Simulation summary

[r2SCAN] cubic double perovskite CrNbO6Sr2, spin-paired calculation: a-axis length = 7.838 Å, crystallographic density D_x = 5.740 g/cm³, average nearest-neighbor distance = 2.105 Å; vs expt.: CrNbO6Sr2 (Fm-3m): a = 7.873 Å (powder, Rietveld refinement)